First-principles data

Formula & Space group & Method & Eg (r2SCAN, no SOC) [eV] & experimental value \\
\hline
CsLaZnTe3 & Cmcm & r2SCAN & 1.97 & band gap 2.12 eV (orthorhombic, approximate) \\
triclinic C20H24Cd2Cl4N2O4 & P-1, triclinic & r2SCAN & 2.30 & - \\
C7H6Cl4N2O2 & Cc & r2SCAN & 2.97 & - \\
monoclinic PbSbS2Cl & P21/m, monoclinic & r2SCAN & 1.59 & - \\
triclinic C12H30N2O14 & P-1, triclinic & r2SCAN & 3.72 & - \\
rhombohedral BiInSe3 & R3m, rhombohedral & r2SCAN & 1.05 & BiInSe3 (alloy, R-3m): band gap 0.85 eV (film, optical) \\
triclinic C26H16N8O2 & P-1, triclinic & r2SCAN & 0.30 & - \\
orthorhombic ZnP & Pbca, orthorhombic & r2SCAN & 1.07 & - \\